Crystal  Symmetry  Case  Method  Remark  Result  lab value
Rb2AuCl  Cmcm  +2.4% strain along [010], no Poisson relaxation  PET-OMAD-S (machine-learned potential)  -  lowest optical phonon at the zone centre (negative if imaginary) 20.76 cm⁻¹  -
Hf2Pd3Pt3  Fmmm  -  LDA  -  density of states within about 0.4 eV of the Fermi level 0.310 states/eV per atom  -
La2TeSeO6F2  P1  -  HSE06  -  computed band gap 5.36 eV  -
zinc-blende ZnSe  F-43m  +1.5% uniaxial strain along [111]  PET-MAD-S 1.6 (machine-learned potential)  -  volume 22.9 Å³/atom  unstrained ZnSe (F-43m): volume 22.76 Å³/atom (diffraction)
Mg3PbSe4  Pmmm  -  PBEsol  -  volume 22.6 Å³/atom  -
Ti2Pt2GeSi  R3m  -  B3LYP  -  computed smallest direct gap 2.394 eV  -
FrRb3TeSe  I212121  -  MS0  -  energy of formation -1.12 eV/atom  -
CoPdSn2  P-3m1  -  r2SCAN  -  resistivity times mean free path, ρλ (in the basal plane) 7.434 10⁻¹⁶ Ω m²; resistivity times mean free path, ρλ (along c) 20.77 10⁻¹⁶ Ω m²  -
GaAlSb2  I-42d  -  PBEsol  -  hole mass (harmonic mean over directions) 0.104 m_e; shear modulus (Hill average) 30.02 GPa; Young's modulus (Hill average) 75.79 GPa; energy relative to the P-4m2 structure -3.78 meV/atom; Poisson's ratio (Hill average) 0.262  -
Hf2CuAg  Cmm2  -  HSE06  -  volume 18.4 Å³/atom  -
Ni2CuGa  P4/mmm  -  r2SCAN  -  density 9.198 g/cm³; mean distance to the nearest neighbour 2.487 Å; lattice constant a 3.673 Å; lattice constant c 3.353 Å; mean distance from the Ni site to its 12 nearest neighbours 2.524 Å  -
RuAl3  Pm-3n  -  HSE06  -  energy of formation -0.55 eV/atom  -
AuInSn  P42/mmc  -  r2SCAN  -  resistivity from phonons at 300 K (in the basal plane) 12.99 μΩ cm; resistivity from phonons at 300 K (along c) 14.42 μΩ cm; electron-phonon coupling constant λ 0.492; electrons' mean free path at 300 K 10.28 nm  -
W4MoC5  Amm2  -  r2SCAN  -  lattice constant a 2.833 Å; lattice constant b 14.56 Å; lattice constant c 5.043 Å; density 14.23 g/cm³; mean distance to the nearest neighbour 2.196 Å  -
ScTaO4  C2/m  -  r2SCAN+D3(BJ)  -  mean electronic relative permittivity 4.054; long-wavelength refractive index (mean over directions) 2.014  -
CoPdNi4  P3m1  +2.4% uniaxial strain along [11-20], other dimensions held  HISS  doubtful: the cell isn't fully relaxed  net moment 0.97 μB/atom  -
SiGe7  P-4m2  -  r2SCAN+SOC  -  energy of formation 0.01 eV/atom  -
Sc6Co3In2Ga  Cmmm  -  PET-OMat-S (machine-learned potential)  -  energy of formation -0.44 eV/atom  -
MgHfSe3  R-3  -  PET-OMat-S (machine-learned potential)  -  elastic constant C44 23.82 GPa; Poisson's ratio (Hill average) 0.315; longitudinal speed of sound in a polycrystal 3.943 km/s; transverse speed of sound in a polycrystal 2.049 km/s; elastic Debye temperature 235.6 K  -
CoPt2Cu  P4/mmm  -  PBEsol  -  volume 13.1 Å³/atom  -
ZrSb2  I4/mcm  -  r2SCAN  doubtful  resistivity from phonons at 300 K (in the basal plane) 59.84 μΩ cm; resistivity from phonons at 300 K (along c) 51.77 μΩ cm; electron-phonon coupling constant λ 0.112; electrons' mean free path at 300 K 17.69 nm  -
TaW2MoN4  Amm2  -  PBEsol  -  volume 10.2 Å³/atom  -
In6NPSb4  Pmm2  -  SOGGA  -  volume 28.6 Å³/atom  -
Pb2MgSnTe4  R-3m  -  HSE06  -  energy of formation -0.53 eV/atom  -
La6MoSe12  R-3  -  PET-OMAD-S (machine-learned potential)  -  shear modulus (Hill average) 12.68 GPa; Young's modulus (Hill average) 33.60 GPa; elastic constant C11 56.73 GPa; elastic constant C12 30.97 GPa; elastic constant C13 20.60 GPa; elastic constant C33 38.95 GPa  -
Nb2Ru  I4/mmm  -  PBEsol  -  elastic constant C13 163.6 GPa; elastic constant C33 352.1 GPa; elastic constant C44 77.61 GPa; Poisson's ratio (Hill average) 0.374; longitudinal speed of sound in a polycrystal 5.699 km/s; transverse speed of sound in a polycrystal 2.557 km/s  -
BeAg2SiTe4  I-4  -  PBEsol  -  bulk modulus 54 GPa  -
4H-ZnS  -  uniaxially strained by +0.8% along [0001]  PET-OMAD-S (machine-learned potential)  -  volume 19.3 Å³/atom  unstrained ZnS (4-layer polytype, P63mc): volume 19.81 Å³/atom (diffraction)
Mg6SiSn  Amm2  -  r2SCAN  -  density 2.862 g/cm³; mean distance to the nearest neighbour 3.064 Å; mean distance from the Si site to its 12 nearest neighbours 3.094 Å  -
NiSn2  Pnnm  -  r2SCAN  -  lowest optical phonon at the zone centre (negative if imaginary) 60.80 cm⁻¹  -
Cu2CdTiS4  I-42m  uniaxially strained by -0.5% along [100]  PET-OMat-S (machine-learned potential)  -  energy relative to the unstrained cell 0.048 meV/atom; uniaxial stress, positive in tension -0.163 GPa  -
Zr5In  Cmmm  -  PBEsol  doubtful: the average over energy may be far from the value at the Fermi level itself, and can even change the other way  density of states within about 0.2 eV of the Fermi level 1.139 states/eV per atom  -